C34H30N4S2 [P-1] | revM06 | computed smallest direct gap: 2.889 eV
VPO5 [P42/mbc], +1% uniaxial strain along [001] | DD-r2SCANH | computed smallest direct gap: 4.542 eV
α-PbO, ε_[110] = +1%, uniaxial | PBE0-1/3 | computed smallest direct gap: 4.514 eV [measured: unstrained PbO (P4/nmm): smallest direct gap = 2.84 eV (300 K, optical absorption)]
CaRuO4 [I41/amd], (001) in-plane biaxial strain of -3% | DFT (r2SCAN) | computed smallest direct gap: 1.150 eV
K2TaNbO6 [Fm-3m] | GW (G0W0 from r2SCAN) | computed smallest direct gap: 2.989 eV
Cd5HgS3TeSe2 [Cm] | hybrid DFT (HSE06) | computed smallest direct gap: 1.089 eV
PdGeSe4 [P2/m] | HSE06+D3(BJ) (remark: doubtful) | computed smallest direct gap: 0.672 eV
WOBr4 [I4], (001) plane strained biaxially by -2.25%, remaining dimensions unchanged | M11-L | computed smallest direct gap: 1.411 eV